First-principles data

* Ba3SiO (space group Imma): DFT-PBEsol crystal density 5.132 g/cm^3, mean nearest-neighbor separation 2.793 angstrom, unit cell dimension a 7.456 angstrom, lattice parameter b 10.61 angstrom, c-axis length 7.463 angstrom, ⟨d⟩ from the Ba site to its 2 NNs 2.689 angstrom
* RbN₃ (space group R3̄m, no. 166): DFT-HSE06 crystal density 2.202 g/cm^3, mean nearest-neighbor separation 1.640 angstrom, unit cell dimension a 4.479 angstrom, c-axis length 16.60 angstrom, ⟨d⟩ from the Rb site to its 6 NNs 3.037 angstrom; vs experiment: RbN3 (tetragonal F5_2, I4/mcm): density 2.787 g/cm³
* TaOsP (space group P-62m): DFT-r2SCAN crystal density 15.56 g/cm^3, mean nearest-neighbor separation 2.415 angstrom, unit cell dimension a 6.162 angstrom, c-axis length 3.915 angstrom, ⟨d⟩ from the Ta site to its 15 NNs 2.915 angstrom
* Y₃ScC₂S₂ (space group P3m1, no. 156): DFT-r2SCAN crystal density 4.550 g/cm^3, mean nearest-neighbor separation 2.550 angstrom, unit cell dimension a 3.648 angstrom, c-axis length 12.66 angstrom, ⟨d⟩ from the S site to its 6 NNs 2.806 angstrom
* AlSe (space group R-3m): r2SCAN+D3(BJ) crystal density 3.527 g/cm^3, mean nearest-neighbor separation 2.445 angstrom, unit cell dimension a 3.751 angstrom, c-axis length 24.56 angstrom, ⟨d⟩ from the Se site to its 3 NNs 2.445 angstrom
* NbZr₂ (space group P6/mmm, no. 191): DFT-r2SCAN crystal density 7.254 g/cm^3, mean nearest-neighbor separation 2.895 angstrom, unit cell dimension a 4.958 angstrom, c-axis length 2.961 angstrom, ⟨d⟩ from the Nb site to its 14 NNs 3.185 angstrom
* Al₄CoNi (space group P2/m, no. 10): DFT-r2SCAN crystal density 4.895 g/cm^3, mean nearest-neighbor separation 2.498 angstrom, average bond length from Co to its 12 closest atoms 2.649 angstrom
* YPtSn (space group P63mc): DFT-r2SCAN crystal density 10.04 g/cm^3, mean nearest-neighbor separation 2.815 angstrom, unit cell dimension a 4.608 angstrom, c-axis length 7.246 angstrom, ⟨d⟩ from the Pt site to its 7 NNs 2.877 angstrom
* ReCoB₂ (space group Amm2, no. 38): DFT-r2SCAN crystal density 12.43 g/cm^3, mean nearest-neighbor separation 1.998 angstrom, unit cell dimension a 3.006 angstrom, lattice parameter b 3.007 angstrom, c-axis length 7.884 angstrom, ⟨d⟩ from the Co site to its 6 NNs 2.152 angstrom
* Cu₂YBiO₆ (space group R3, no. 146): DFT-r2SCAN (remark: doubtful) crystal density 7.721 g/cm^3, mean nearest-neighbor separation 2.031 angstrom, unit cell dimension a 5.444 angstrom, c-axis length 13.10 angstrom, ⟨d⟩ from the Cu site to its 6 NNs 1.965 angstrom
* ordered Ca₂SnTe₀.₅Se₂.₅ (space group C2/m, no. 12): DFT-HSE06 crystal density 4.561 g/cm^3, mean nearest-neighbor separation 2.980 angstrom, unit cell dimension a 22.33 angstrom, lattice parameter b 4.280 angstrom, c-axis length 7.435 angstrom, conventional unit cell angle β 109.4 degrees
* P₂O₅ (space group Fdd2, no. 43): DFT-PBEsol crystal density 2.584 g/cm^3, mean nearest-neighbor separation 1.512 angstrom, unit cell dimension a 8.120 angstrom, lattice parameter b 16.45 angstrom, c-axis length 5.462 angstrom, ⟨d⟩ from the O site to its 2 NNs 1.767 angstrom; vs experiment: density 2.72 g/cm³ (O-form, orthorhombic), a = 8.115, b = 16.314, c = 5.265 Å (diffraction, on the paper's own axes)
* YRu2AlSi (space group I4mm): DFT-r2SCAN crystal density 6.645 g/cm^3, mean nearest-neighbor separation 2.522 angstrom, unit cell dimension a 4.306 angstrom, c-axis length 9.329 angstrom, ⟨d⟩ from the Al site to its 5 NNs 2.471 angstrom
* BaRu2Cd (space group R-3m): DFT-r2SCAN crystal density 7.173 g/cm^3, mean nearest-neighbor separation 2.741 angstrom, unit cell dimension a 4.583 angstrom, c-axis length 17.25 angstrom, ⟨d⟩ from the Ru site to its 7 NNs 2.707 angstrom
* Al₄NAs₂Bi (space group I4̄, no. 82): DFT-r2SCAN crystal density 4.835 g/cm^3, mean nearest-neighbor separation 2.183 angstrom, unit cell dimension a 5.521 angstrom, c-axis length 10.83 angstrom, ⟨d⟩ from the Bi site to its 4 NNs 2.640 angstrom
* ordered Sr₁.₅Ca₀.₅Bi₃ (space group C2, no. 5): DFT-PBEsol crystal density 7.685 g/cm^3, mean nearest-neighbor separation 3.308 angstrom, unit cell dimension a 9.113 angstrom, lattice parameter b 9.410 angstrom, c-axis length 9.016 angstrom, conventional unit cell angle β 119.5 degrees
* Fr₂NaH₃ (space group I4/mmm, no. 139): DFT-r2SCAN crystal density 4.699 g/cm^3, mean nearest-neighbor separation 2.598 angstrom, unit cell dimension a 4.345 angstrom, c-axis length 17.67 angstrom, ⟨d⟩ from the Na site to its 6 NNs 2.820 angstrom
* Rb₂InBiBr₆ (space group R3, no. 146): DFT-HSE06 crystal density 3.906 g/cm^3, mean nearest-neighbor separation 3.031 angstrom, unit cell dimension a 8.279 angstrom, c-axis length 20.93 angstrom, average distance between each Br atom and its closest neighbour 2.875 angstrom
* CsISO2 (space group Cm): DFT-r2SCAN crystal density 3.888 g/cm^3, mean nearest-neighbor separation 2.178 angstrom, average distance between each O atom and its closest neighbour 1.816 angstrom, average distance between each S atom and its closest neighbour 2.287 angstrom
* CsLiPdO2 (space group C2/m): DFT-PBEsol crystal density 5.112 g/cm^3, mean nearest-neighbor separation 2.174 angstrom, unit cell dimension a 11.93 angstrom, lattice parameter b 5.585 angstrom, c-axis length 5.820 angstrom, conventional unit cell angle β 111.1 degrees
* K₂FCl (space group R3̄m, no. 166): DFT-HSE06 crystal density 2.191 g/cm^3, mean nearest-neighbor separation 2.863 angstrom, unit cell dimension a 4.117 angstrom, c-axis length 20.55 angstrom, ⟨d⟩ from the K site to its 6 NNs 2.937 angstrom
* body-centered cubic Mo, +3% uniaxial strain along [001]: DFT-r2SCAN crystal density 10.04 g/cm^3, mean nearest-neighbor separation 2.743 angstrom, minimum distance from Mo to its nearest neighbors 2.743 angstrom, maximum first-shell bond length around molybdenum 2.743 angstrom, average Poisson strain -0.711 %; vs experiment: unstrained Mo (Im-3m): density 10220 kg/m³ (>99% pure)
* ordered LiCaP₀.₅As₀.₅ (space group P6̄m2, no. 187): DFT-r2SCAN crystal density 2.770 g/cm^3, mean nearest-neighbor separation 2.687 angstrom, unit cell dimension a 4.303 angstrom, c-axis length 7.474 angstrom, ⟨d⟩ from the Ca site to its 12 NNs 3.109 angstrom
* MoRh₂Al (space group P4/mmm, no. 123): DFT-r2SCAN crystal density 9.857 g/cm^3, mean nearest-neighbor separation 2.604 angstrom, unit cell dimension a 2.820 angstrom, c-axis length 6.964 angstrom, ⟨d⟩ from the Mo site to its 12 NNs 2.767 angstrom
* Ta₃V₂CN₄ (space group P3m1, no. 156): DFT-r2SCAN crystal density 11.75 g/cm^3, mean nearest-neighbor separation 2.148 angstrom, unit cell dimension a 2.893 angstrom, c-axis length 13.90 angstrom, ⟨d⟩ from the V site to its 6 NNs 2.121 angstrom
* Mg₃InGe₈ (space group R3̄m, no. 166): DFT-r2SCAN crystal density 4.942 g/cm^3, mean nearest-neighbor separation 2.646 angstrom, unit cell dimension a 7.843 angstrom, c-axis length 14.55 angstrom, ⟨d⟩ from the In site to its 8 NNs 2.979 angstrom
* CaPtN (space group P4/mmm, no. 123): DFT-r2SCAN crystal density 8.335 g/cm^3, mean nearest-neighbor separation 2.122 angstrom, unit cell dimension a 3.607 angstrom, c-axis length 3.815 angstrom, ⟨d⟩ from the Pt site to its 2 NNs 1.908 angstrom
* AgCuZnSiSe₄ (space group I4̄, no. 82): DFT-HSE06 crystal density 5.255 g/cm^3, mean nearest-neighbor separation 2.383 angstrom, unit cell dimension a 5.602 angstrom, c-axis length 11.70 angstrom, ⟨d⟩ from the Se site to its 4 NNs 2.467 angstrom
* TeSeO4 (space group Ima2): DFT-HSE06 crystal density 4.624 g/cm^3, mean nearest-neighbor separation 1.758 angstrom, unit cell dimension a 6.736 angstrom, lattice parameter b 12.70 angstrom, average bond length from Se to its 3 closest atoms 1.700 angstrom; vs experiment: TeSeO4 (Cc): density 4.927 g/cm³ (X-ray diffraction)
* CaGaInS₄ (space group P4/nbm, no. 125): DFT-r2SCAN crystal density 3.595 g/cm^3, mean nearest-neighbor separation 2.465 angstrom, unit cell dimension a 7.258 angstrom, c-axis length 6.188 angstrom, ⟨d⟩ from the Ca site to its 8 NNs 3.126 angstrom
* ordered LaAgZn₀.₅Hg₀.₅Ga₂ (space group C222, no. 21): DFT-r2SCAN crystal density 8.215 g/cm^3, mean nearest-neighbor separation 2.706 angstrom, unit cell dimension a 6.266 angstrom, lattice parameter b 10.73 angstrom, c-axis length 6.242 angstrom, average bond length from Zn to its 4 closest atoms 2.567 angstrom
* LaCu₂AsP (space group I4mm, no. 107): DFT-r2SCAN crystal density 6.907 g/cm^3, mean nearest-neighbor separation 2.527 angstrom, unit cell dimension a 3.961 angstrom, c-axis length 11.40 angstrom, ⟨d⟩ from the Cu site to its 4 NNs 2.401 angstrom